Na3N (Pm-3m); r2SCAN+rVV10; shear modulus: 12.8 GPa; Young's modulus: 32.6 GPa; Poisson ratio: 0.27; density: 1.33 g/cm³; hydrostatic bulk modulus: 24.0 GPa; universal anisotropy index: 2.7
BiIr2Y5 (I4/mcm); DFT-r2SCAN; shear modulus: 21.0 GPa; Young's modulus: 56.6 GPa; Poisson ratio: 0.34; density: 8.26 g/cm³; hydrostatic bulk modulus: 56.7 GPa; universal anisotropy index: 1.4
ErOs2 (P63/mmc); DFT-r2SCAN; shear modulus: 49.8 GPa; Young's modulus: 139 GPa; Poisson ratio: 0.40; density: 17.3 g/cm³; hydrostatic bulk modulus: 233 GPa; universal anisotropy index: 0.12
antiperovskite Sc3InC (Pm-3m); DFT-r2SCAN; shear modulus: 89.2 GPa; Young's modulus: 208 GPa; Poisson ratio: 0.17; density: 4.64 g/cm³; hydrostatic bulk modulus: 104 GPa; universal anisotropy index: 0.00
Sc4Ru5In (P4/mmm); DFT-r2SCAN; shear modulus: 67.2 GPa; Young's modulus: 176 GPa; Poisson ratio: 0.31; density: 8.13 g/cm³; hydrostatic bulk modulus: 157 GPa; universal anisotropy index: 0.07
F5ThTl (P21/c); DFT-r2SCAN; shear modulus: 19.1 GPa; Young's modulus: 50.1 GPa; Poisson ratio: 0.31; density: 7.65 g/cm³; hydrostatic bulk modulus: 33.4 GPa; universal anisotropy index: 2.8
InMgO4Rh (P4122); DFT-r2SCAN; shear modulus: 52.5 GPa; Young's modulus: 143 GPa; Poisson ratio: 0.36; density: 6.23 g/cm³; hydrostatic bulk modulus: 177 GPa; universal anisotropy index: 0.77
CrNaO6Si2 (C2/c); r2SCAN+U; shear modulus: 80.2 GPa; Young's modulus: 200 GPa; Poisson ratio: 0.25; density: 3.59 g/cm³; hydrostatic bulk modulus: 131 GPa; universal anisotropy index: 0.38; vs experiment: density = 3.6 g/cm³ (kosmochlor, given as specific gravity), bulk modulus = 134 GPa (with a fitted pressure derivative of 2.0, by high-pressure x-ray diffraction, on a single crystal)